formula & space group & theory & remark & log moment slope with log volume & hydrostatic bulk modulus [GPa] & measured \\
\hline
La2InSn & Imma, no. 74 & r2SCAN & - & 0.25 & 53.5 & - \\
HfMnIn5 & P4/mmm & r2SCAN & - & 0.90 & 61.6 & - \\
FeGaGe & Fddd, no. 70 & r2SCAN & - & 2.54 & 103 & - \\
PtNb8S20 & C2/m & r2SCAN+rVV10 & - & 1.56 & 34.2 & - \\
AlB2-type CrB2 & - & r2SCAN & - & 2.05 & 222 & bulk modulus = 230 GPa (powder, high-pressure X-ray diffraction) \\
GdPt2Si2 & P4/nmm, no. 129 & r2SCAN & - & 0.02 & 164 & - \\
Mn3Pd12Bi & P4/mmm & r2SCAN & - & 0.17 & 157 & - \\
Sr8ZnIn2 & C2/m, no. 12 & r2SCAN & - & 0.68 & 18.1 & - \\
FeRh6Ga & C2/m, no. 12 & r2SCAN & - & 0.83 & 241 & - \\
HoHg2 & P6/mmm & r2SCAN & 4f moments left out & -0.90 & 73.4 & - \\
NiS2F2 & P-1, no. 2 & r2SCAN+rVV10 & - & 0.54 & 36.9 & - \\
Y3Rh & Pnma, no. 62 & r2SCAN & - & 0.78 & 57.2 & - \\